Calculated properties

- Sc$_{3}$Ti$_{2}$GaCo$_{6}$ [Immm]: r²SCAN (remark: doubtful) magnetic moment 0.19 μB/atom
- ScInGa$_{2}$N$_{4}$ [C2/m]: r²SCAN density 6.902 g/cm³, mean distance to the nearest neighbour 2.160 Å, lattice constant a 10.31 Å, lattice constant b 3.134 Å, lattice constant c 5.372 Å, β of the conventional cell 100.0 °
- SO3 [P21/c], +2.25% biaxial strain in the (001) plane: r2SCAN+D3(BJ) energy relative to the unstrained cell 1.885 meV/atom, mean in-plane stress, positive in tension 0.964 GPa
- ScZrP$_{2}$ [R$\bar{3}$m]: HSE formation energy -1.64 eV/atom
- In$_{2}$Ga$_{2}$AsSb$_{3}$ [Pmm2], +2% biaxial strain in the (100) plane: r²SCAN longest distance from Ga to its first shell of neighbours 2.706 Å, strain normal to the (100) plane -1.125 %
- Ti$_{2}$BC [Amm2]: r²SCAN formation energy -0.80 eV/atom
- Rh$_{7}$Ga [Fm$\bar{3}$m], on the lattice of Co7Ga: GGA-PBEsol lowest optical phonon at the zone centre (negative if imaginary) 166.7 cm⁻¹
- Ti4N [Cmmm]: PET-OMat-S (machine-learned potential) (remark: without LO-TO splitting) highest zone-center phonon 583 cm-1
- KAgZrF$_{6}$ [P312]: HSE12+SOC elastic constant C33 18.65 GPa, elastic constant C44 9.36 GPa, Poisson's ratio (Hill average) 0.322, longitudinal speed of sound in a polycrystal 3.064 km/s, transverse speed of sound in a polycrystal 1.571 km/s, elastic Debye temperature 195.8 K
- CdGaAsS [R3m]: r²SCAN (remark: doubtful) lattice thermal conductivity along the c axis at 300 K 12.03 W/(m K)
- VF5 [P4/n], at 1.5 GPa: HSE06+D3 volume 13.1 Å³/atom [experiment: VF5 (Pnma) at ambient pressure: volume = 14.16 Å³/atom (diffraction)]
- germanium diiodide (GeI$_{2}$) [R$\bar{3}$m]: HSE computed band gap 2.59 eV [experiment: GeI2 (P-3m1): band gap = 2.59 eV (optical measurement)]
- KAgHfF6 [P312]: HSE (remark: without LO-TO splitting) highest zone-center phonon 576 cm-1
- Mg6InAl [P4/mmm]: PET-MAD-S 1.6 (machine-learned potential) volume 21.4 Å³/atom
- HCoO2 [Cmc21]: r2SCAN+rVV10 lattice constant a 2.830 Å, lattice constant b 11.74 Å, lattice constant c 3.760 Å, density 4.890 g/cm³, mean distance to the nearest neighbour 1.448 Å, mean distance from Co to its 6 nearest neighbours 1.900 Å [experiment: HCoO2 (heterogenite, R-3m): density = 4.931 g/cm³ (calculated from X-ray cell)]
- BaZn$_{4}$GeSi$_{2}$ [P4/mmm]: SG4 volume 18.7 Å³/atom